DFT results

Q: What does MACE-MPA-0 (machine-learned potential) give for a (11-20)-oriented surface of Cd2HgS2Se (space group #156) (slab thickness = 8.4 Å)?
A: The E_surf is 0.22 J/m².

Q: What does PBE+D3(BJ) give for a neutral lutetium vacancy in CdLu2S4 thiospinel (supercell size: 28 atoms) (remark: doubtful: the moment doesn't fit the electron count, so bands are partly filled on this k-mesh)?
A: The total spin moment per cell is 2.222 Bohr magnetons and the largest local magnetic moment (spin contribution) is 0.273 Bohr magnetons.

Q: What does rev-vdW-DF2 give for Se4TiW (space group #187)?
A: The density of states within about 0.4 eV of the Fermi energy is 0.303 states/eV per atom.

Q: What does DFT (LDA) give for a (0001)-oriented surface of hexagonal K3Sb (slab thickness = 16.0 Å)?
A: The computed VBM–CBM gap is 0.46 eV.
When K3Sb (hexagonal, Na3As type, P63/mmc) is measured, the band gap is 1.1 eV (n-type).

Task: estimate the PET-OMat-S+D3(BJ) (machine-learned potential) result for BiSb5Se3Te6 (space group #8) (remark: without LO-TO splitting).
Answer: ω_max(Γ) 176 1/cm

Q: What does DFT-PBE give for a (110)-oriented surface of half-Heusler AuLuSn (slab thickness = 4.6 Å) (remark: doubtful: it includes the strain energy of another functional's geometry)?
A: The E_surf is 1.21 J/m².

Q: What does PBEsol+D3(BJ) give for an isolated sheet of CdCl4Zn (space group #12) (1 layer thick)?
A: The cleaving energy is 0.39 J/m².

Task: estimate the DFT (r2SCAN) result for a neutral aluminum-on-arsenic antisite in AlAsGa2Sb2 (space group #156) (supercell size: 24 atoms).
Answer: average outward displacement of the defect's nearest neighbors -0.004 Å and max. displacement of host atoms 0.074 Å

Task: estimate the DFT (LDA) result for a (010)-oriented surface of As2Ga3P (space group #44) (slab thickness = 12.0 Å).
Answer: E_vac − E_VBM 5.18 eV

Task: estimate the PBE0@PBE result for an isolated sheet of HfSSe (space group #156) (3L) (remark: doubtful: the k-mesh, or the interpolation on it, may be too coarse).
Answer: electron affinity χ 4.39 eV

Q: What does DFT (LDA) give for an isolated sheet of GeSe2Sn (space group #26) (2L) (remark: doubtful)?
A: The electron affinity χ is 3.62 eV.

Q: What does DFT (r2SCAN) give for As3Mg6Sb (space group #166)?
A: The crystal density is 3.319 g/cc, the avg. NN distance rNN is 2.679 Å, the a-axis lattice constant is 9.013 Å, the lattice parameter c is 10.50 Å, the As–neighbour distance averaged over the 6 closest atoms is 2.679 Å and the Sb–neighbour distance averaged over the 6 closest atoms is 2.841 Å.

Q: What does PBE0@PBE give for a (11-20)-oriented surface of InKS2 (space group #166) (slab thickness = 5.9 Å)?
A: The E_vac − E_VBM is 5.68 eV.

Q: What does PBE+D3(BJ) give for a neutral tantalum vacancy (next to 6 Se) in SSe3Ta2 (space group #156) (supercell size: 24 atoms)?
A: The density of states within about 0.4 eV of the Fermi energy is 0.514 states/eV per atom.

Task: estimate the DFT-PBE result for OPTa (space group #14).
Answer: Debye temperature ΘD from the average sound velocity 282.3 K

Task: estimate the DFT-PBEsol result for Pb6SSe2Te3 (space group #8) (remark: doubtful).
Answer: effective mass of electrons 0.12 m_e

Task: estimate the DFT-PBE result for a (10-10)-oriented surface of Al2N3Y (space group #164) (slab thickness = 13.4 Å).
Answer: E_vac − E_VBM 2.19 eV

Q: What does DFT (r2SCAN) give for an isolated sheet of 2H-Te2W (4L)?
A: The E_vac − E_VBM is 4.74 eV.

Q: What does DFT-PBE give for B2Nb2Ta (space group #127)?
A: The crystal density is 10.12 g/cc, the avg. NN distance rNN is 2.238 Å, the a-axis lattice constant is 6.208 Å, the lattice parameter c is 3.307 Å, the Nb–neighbour distance averaged over the 6 closest atoms is 2.476 Å and the Ta–neighbour distance averaged over the 6 closest atoms is 2.627 Å.

Task: estimate the PBE0 result for ScGaN2 (space group P3m1).
Answer: computed VBM–CBM gap 4.02 eV

Task: estimate the DFT (LDA) result for GeS2Sn (space group #26).
Answer: effective mass of electrons 0.38 m_e

Task: estimate the PBE+U result for thallium at the mercury position in Hg2MnS3 (space group #119) (1 in every 8 substituted) (remark: doubtful).
Answer: total spin moment per cell 0.036 Bohr magnetons and largest local magnetic moment (spin contribution) 4.427 Bohr magnetons

Task: estimate the DFT-PBE result for a (11-20)-oriented surface of AlILiP (space group #160) (slab thickness = 4.2 Å) (remark: doubtful: the cells may differ in a second way, such as a distortion that only some of them made, so their differences needn't come from the stated change).
Answer: E_surf -0.31 J/m²

Task: estimate the DFT-PBE result for MgO2Zn (space group #156).
Answer: computed largest energy gap near the Fermi level 1.428 eV and computed energy separation between the highest filled and lowest empty states 1.428 eV
As measured, MgO2Zn (alloy, P63mc) has a band gap of 4.5 eV (film).